Simulation summary

HfTaW2C4 (space group C2/m) / DFT (r2SCAN) / formation energy: -0.4 eV/atom
FeAlSi2 (space group #63) / hybrid DFT (HSE06) / D(E) averaged from about 0.2 eV below to about 0.2 eV above EF: 0.228 states/eV per atom
SrTaNO2 (space group #46), -1.5% (001) biaxial strain / SevenNet-l3i5 (machine-learned potential) / volume per atom: 13 Å3/atom
NiAuSn8 (space group #21) / DFT (LDA) / calculated VBM–CBM gap: 0.0 eV
HfCu5Au4 (space group #12) / DFT (r2SCAN) / mass density: 14.38 g/cm^3 / mean NN distance: 2.698 Å / a-axis lattice constant: 8.439 Å / cell parameter along the b axis: 3.943 Å / lattice constant c: 8.934 Å / lattice angle β of the conventional cell: 94.11 degrees
Hg3STe2 (space group #156) / DFT-PBEsol / formation energy: -0.1 eV/atom
tetraindium triselenide (space group #58), applied [010]–[001] shear of +1.8% / PET-MAD-S 1.6 (machine-learned potential) / E(ε) − E(0): 0.672 meV atom⁻¹ / shear stress τ: 0.419 GPa
CH3SiNO (space group #62), +2% (001) biaxial strain / HSE06+D3 / volume per atom: 13 Å3/atom
ScSbSe3, nanosheet, biaxially strained in plane by -0.8% / hybrid DFT (HSE06) / calculated lowest direct band-gap energy E_dir: 1.903 eV
Zn8SeTe7 (space group #25), applied [100]–[001] shear of +3.6% / DFT (r2SCAN) (remark: doubtful) / extinction coefficient κ (λ = 193 nm): 2.305
Ti4MoIr3 (space group #139) / DFT (r2SCAN) / elastic modulus C33: 411.9 GPa / elastic modulus C44: 98.96 GPa / Poisson's ratio (Hill): 0.347 / aggregate compressional wave velocity VP: 5.304 km s⁻¹ / polycrystalline shear wave velocity: 2.567 km s⁻¹ / Debye characteristic temperature from elastic data: 348.9 K
HfTiP (space group #189), uniaxial strain ∥ [11-20]: +1%, transverse dimensions constant / WC / D(E) averaged from about 0.2 eV below to about 0.2 eV above EF: 0.928 states/eV per atom
Ag2GeS3 (space group #36), +2.4% (100) biaxial strain / DFT-PBEsol / volume per atom: 22 Å3/atom; vs experiment: unstrained Ag2GeS3 (Cmc21): volume 22.06 Å³/atom (diffraction)
Cu2In2Te3S (space group #5), ε_[001] = +2.4%, uniaxial / PET-OMat-S (machine-learned potential) / volume per atom: 29 Å3/atom
Cd3ZnS3Se (space group #123) / hybrid DFT (HSE06) (remark: doubtful: it includes the strain energy of another functional's geometry) / formation energy: -0.6 eV/atom
Zn3GeO (space group #221) / hybrid DFT (HSE06) / volume per atom: 15 Å3/atom